cubic SrTcO3: theory against experiment

Néel temperature: calculated: r2SCAN linear response, Monte Carlo 913 K; r2SCAN meta-GGA 913 K | lab: 1023 K